DFT results

- KTA (KTiO(AsO4)): r2SCAN0 lattice parameter a 13.057 angstrom, unit-cell parameter b 6.544 angstrom, length of lattice vector c 10.709 angstrom [lab value: a = 13.13, b = 6.581, c = 10.781 Å (diffraction, on the paper's own axes)]
- La4Cu6MnS10 (P-1): PBE+U lattice parameter a 6.642 angstrom, unit-cell parameter b 7.330 angstrom, length of lattice vector c 8.863 angstrom, α 83.65 degrees, unit-cell angle β 74.28 degrees, γ 89.81 degrees
- cotunnite-type PbBr2 (Pnma): LDA lattice parameter a 7.814 angstrom, unit-cell parameter b 4.615 angstrom, length of lattice vector c 9.404 angstrom [lab value: a = 8.059, b = 4.732, c = 9.54 Å (diffraction, on the paper's own axes)]
- rhombohedral perovskite CsGeI3: LAK lattice parameter a 8.483 angstrom, length of lattice vector c 11.286 angstrom [lab value: a = 8.358, c = 10.61 Å (293 K, diffraction)]
- alpha-Mg3Bi2 (P-3m1): BLYP lattice parameter a 4.769 angstrom, length of lattice vector c 7.622 angstrom [lab value: a = 4.64, c = 7.4 Å]
- β-FeB (Pnma): r2SCAN lattice parameter a 5.488 angstrom, unit-cell parameter b 2.926 angstrom, length of lattice vector c 4.050 angstrom [lab value: a = 5.502, b = 2.948, c = 4.06 Å (300 K, diffraction, on the paper's own axes)]
- 1T-ZrSe2: PBE0 lattice parameter a 3.797 angstrom, length of lattice vector c 6.786 angstrom [lab value: a = 3.77 Å (CdI2 type)]
- rhombohedral perovskite CsGeBr3: PBEsol lattice parameter a 7.767 angstrom, length of lattice vector c 9.661 angstrom [lab value: a = 7.905, c = 9.976 Å (powder X-ray diffraction)]
- K3Ta2AsS11 (Cc): r2SCAN lattice parameter a 14.435 angstrom, unit-cell parameter b 12.677 angstrom, unit-cell angle β 99.78 degrees
- rhombohedral GaF3: MS2 lattice parameter a 4.977 angstrom, length of lattice vector c 13.110 angstrom [lab value: a = 5.012, c = 12.99 Å (293 K, diffraction)]
- K2NiF4-type Sr2TiO4: r2SCAN lattice parameter a 3.888 angstrom, length of lattice vector c 12.583 angstrom [lab value: a = 3.88, c = 12.6 Å (K2NiF4 type, X-ray diffraction)]
- hexagonal FeGe (P6/mmm): rVV10 lattice parameter a 4.991 angstrom, length of lattice vector c 4.095 angstrom [lab value: a = 4.998, c = 4.051 Å (single crystal, 293 K, single-crystal X-ray diffraction)]
- TiB (Pnma): PBE0 lattice parameter a 6.069 angstrom, unit-cell parameter b 3.032 angstrom, length of lattice vector c 4.535 angstrom [lab value: a = 6.12, b = 3.06, c = 4.56 Å (diffraction, on the paper's own axes)]
- Rb2CuCl4 (Cmce): vdW-DF-cx lattice parameter a 15.688 angstrom, unit-cell parameter b 7.022 angstrom, length of lattice vector c 7.022 angstrom [lab value: a = 15.534, b = 7.197, c = 7.187 Å (diffraction, on the paper's own axes)]
- zinc blende BeSe: MS2 lattice parameter a 5.141 angstrom [lab value: a = 5.139 Å (sphalerite, 298 K)]
- AuI (P42/ncm): MS2 lattice parameter a 4.216 angstrom, length of lattice vector c 14.776 angstrom [lab value: a = 4.36 Å (AuI type, tetragonal)]